DFT results

crystal; space group; measured; theory; average volume per atom [Å^3/atom]
IrMoO5; Amm2; -; PET-MAD-S 1.6 (machine-learned potential); 12.9
CoNiSi4; C2/m; -; DFT-PBEsol; 12.6
C3Ta2V; Immm; -; MACE-MPA-0 (machine-learned potential); 10.6
PdTaNbS6; Cm; -; DFT (LDA); 18.0
ordered Cd0.5Hg0.5S; Pmn2_1; -; Stillinger-Weber (force field); 25.0
AsBrCd2; P3m1; -; DFT-PBEsol; 26.5
Mo2Nb; Fmmm; -; DFT-PBE; 16.5
CN2Nb4Si; I4/mmm; -; PET-MAD-S 1.6 (machine-learned potential); 12.5
HfMoO5; Pm; -; MACE-MPA-0 (machine-learned potential); 14.6
CO4Si; C222_1; -; MACE-MPA-0 (machine-learned potential); 10.6
Al3InS8Sr2; Pm; -; DFT-PBE; 24.8
fcc Ca; -; volume 43.63 Å³/atom (299 K, diffraction); SevenNet-l3i5 (machine-learned potential); 42.3
ferroelectric LiO3Ta; R3c; volume 10.56 Å³/atom (diffraction); SevenNet-0 (machine-learned potential); 10.9
PtRu3; Imm2; -; DFT-PBEsol; 13.7
Cu4NaO2S2; P3m1; -; DFT-PBEsol; 13.7
Sr2CoNiO5; P4/mmm; -; DFT-PBE; 12.5
B8ScY3; P6/mmm; -; MACE-MPA-0 (machine-learned potential); 11.5
Ge2MoSi2Ta; I4_1md; -; AM05; 14.5
chalcopyrite AlCuSe2; -; volume 21.54 Å³/atom (diffraction); DFT-PBEsol; 21.3
HfMoN2; P-6m2; -; DFT-PBEsol; 10.7
ordered Ta0.75Nb0.25C; Pm-3m; -; DFT (LDA); 10.7
AlInGa4As6; Cm; -; DFT (LDA); 23.1
PbSn2SSe2; P-3m1; -; PET-OMat-S (machine-learned potential); 27.5
ordered Si1.5Ge1.5N4; P-6; -; PET-OMat-S (machine-learned potential); 11.6